With DFT-r2SCAN, we obtain for Sc₂MnCuC [P4/mmm] (remark: not the ground state) a near-Fermi-level density of states (DOS, window half-width ≈ 0.2 eV) of 0.472 states/eV per atom, a spin polarization P close to the Fermi level of 3.75 % and a largest local magnetic moment (spin contribution) of 3.117 Bohr magnetons.
Calculations on rutile-type palladium(II) fluoride (input structure in space group 58, Pnnm) with SCAN+rVV10 yield a volume per atom of 13.2 Å^3/atom. Measurements on it find a volume of 13.87 Å³/atom (diffraction).
With mBEEF, we obtain for Sr2Ir4InGe3 [P-4m2] (on the lattice of Ca2Ir4InGe3) a computed electronic band gap of 0.00 eV.
With MACE-MPA-0 (machine-learned potential), we obtain for Ag₂CuAl₆ [Immm] a volume per atom of 18.1 Å^3/atom.
Calculations on HfNi2Ru4Zn [Amm2] (-2.25% biaxial strain in the (001) plane) with HSEsol yield a volume per atom of 13.0 Å^3/atom.
Calculations on ScAgIn₂ [Fm3̄m] with DFT-PBEsol yield a lowest ω_opt(Γ) (< 0 if imaginary) of 89.02 cm⁻¹.
With DFT (LDA), we obtain for HgZn₃S₂Se₂ [Pmm2] a heat of formation of -0.65 eV/atom.
Calculations on Hf₂IrPtCu₂Al₂ [P4̄m2] with LAK yield a near-Fermi-level density of states (DOS, window half-width ≈ 0.2 eV) of 0.456 states/eV per atom.